We ran AM05 on Cs$_2$IrClBr$_5$ (space group I4mm) and found that its mean density of states in a window of roughly ±0.4 eV centred on E$_F$ is 0.686 states/eV per atom. We ran PBEsol on a neutral Ta vacancy in TaCo2Ni (space group P4/mmm) (32-atom cell) and found that its mean density of states in a window of roughly ±0.4 eV centred on E$_F$ is 0.955 states/eV per atom, its spin polarisation near the Fermi level is -40.60 %, its M$_{tot}$ per cell is 10.53 μB and its maximum local spin moment is 0.864 μB. When Ca$_4$LuB$_3$O$_{10}$ (space group Cm) is calculated with HSE06, the length of lattice vector a is 8.047 Å, the lattice parameter b is 15.99 Å and the unit cell dimension c is 3.499 Å. When the (110) surface plane of ZrRh$_5$In$_4$ (space group P4/mmm) (9.2 Å film) is calculated with PBEsol, the work function is 4.62 eV. We ran PBEsol on CaIr$_2$GaSi (space group P4/nmm) and found that its bulk modulus B$_0$ is 157 GPa. We ran PBEsol on a Ti dopant on a Nb site (next to 3 C) in Nb$_4$Al$_2$CN (space group P$\bar{3}$m1) (1 in 16) and found that its ΔE$_{sub}$ is -0.52 eV. We ran r2SCAN on ordered Ba$_{1.5}$Sr$_{0.5}$Sb$_2$O$_7$ (space group Amm2) and found that its ΔE$_f$ is -2.22 eV per atom. When the (110) surface plane of ScHfRhCo (space group F$\bar{4}$3m) (6.7 Å film) is calculated with r2SCAN, the work function is 4.06 eV. When the (010) surface plane of CrAu$_8$Ag$_2$ (space group P$\bar{1}$) (9.8 Å film) is calculated with HSE06 (remark: not the ground state; doubtful: it includes the strain energy of another functional's geometry), the γ$_{surf}$ is 1.02 J m-2. When the (111) surface plane of Sc$_2$Ir$_6$B (space group Fm$\bar{3}$m) (13.8 Å film) is calculated with HSE12s, the mean density of states in a window of roughly ±0.2 eV centred on E$_F$ is 0.547 states/eV per atom. We ran r2SCAN on the (101) surface of Ta5WRu4 (space group P4/mmm) (9.4 Å film) and found that its average nearest-neighbour interatomic distance is 2.642 Å, its extent of the slab's atomic coordinates along the surface normal is 8.287 Å and its closest atom–atom distance is 2.535 Å. We ran r2SCAN on the (110) surface plane of YScPd$_2$ (space group Fm$\bar{3}$m) (4.8 Å film) and found that its average nearest-neighbour interatomic distance is 2.697 Å, its extent of the slab's atomic coordinates along the surface normal is 2.845 Å and its closest atom–atom distance is 2.663 Å. When the (100) surface plane of ordered In$_{0.8}$Ga$_{0.2}$As (space group I$\bar{4}$) (19.0 Å film) is calculated with WC, the calculated lowest direct bandgap is 0.709 eV. Measurements on In0.8Ga0.2As (alloy, zinc blende, F-43m) find a band gap of 0.55 eV (film, 77 K, photoluminescence). We ran r2SCAN on La4Al3Ga (space group C2/m) and found that its transverse sound velocity v$_t$ of the polycrystalline aggregate is 2.498 km/s and its θ$_D$ from the mean sound velocity is 277.4 K. We ran HSE06+D3(BJ) on a neutral Se vacancy (next to 1 Nb and 2 Ta) in TaNb2WSe8 (space group Pmm2) (24-atom cell) and found that its mean density of states in a window of roughly ±0.4 eV centred on E$_F$ is 0.325 states/eV per atom. When a Ti dopant on an Al site in chalcopyrite CuAlTe$_2$ (1 in 8) is calculated with PBEsol, the M$_{tot}$ per cell is 1.001 μB and the maximum local spin moment is 0.841 μB. When Sb substituting for As (site 2 of 5) in BeAs2 (space group C2/c) (1 in 16) is calculated with mBEEF, the ΔE$_{sub}$ is 0.57 eV. When ordered PbSi$_{0.5}$Ge$_{0.5}$O$_3$ (space group Fm$\bar{3}$m) is calculated with vdW-DF3-opt2 (remark: doubtful: the gap is so narrow that the bands may be inverted), the conduction-band effective mass is 0.21 m_0. When Fe$_3$Ni$_2$Cu (space group C2) is calculated with HSEsol, the calculated band gap is 0.00 eV. When neutral antisite Hf on the Zn sublattice (site 3 of 3) in Hf$_6$CuZn$_5$ (space group C2/m) (24-atom cell) is calculated with PBEsol, the mean density of states in a window of roughly ±0.4 eV centred on E$_F$ is 0.911 states/eV per atom. When the (0001) surface plane of Mg$_3$Zr$_4$ (space group P6$_3$/m) (7.5 Å film) is calculated with PBEsol, the mean density of states in a window of roughly ±0.2 eV centred on E$_F$ is 1.066 states/eV per atom. We ran PBEsol on the (110) surface of Sr3MgIn2 (space group P4/mmm) (8.6 Å film) and found that its calculated band gap is 0.00 eV. When a Ge dopant on an Al site (site 1 of 3) in RuCu$_4$Al$_{10}$ (space group I4/mmm) (1 in 20) is calculated with HSE06, the mean density of states in a window of roughly ±0.4 eV centred on E$_F$ is 0.292 states/eV per atom. We ran DD-r²SCANH on the neutral H interstitial in InCrGaF$_6$ (space group C2) (27-atom cell) and found that its calculated max. energy gap near E$_F$ is 5.619 eV, its calculated highest occupied to lowest unoccupied eigenvalue gap is 5.619 eV, its M$_{tot}$ per cell is 11 μB and its maximum local spin moment is 3.342 μB.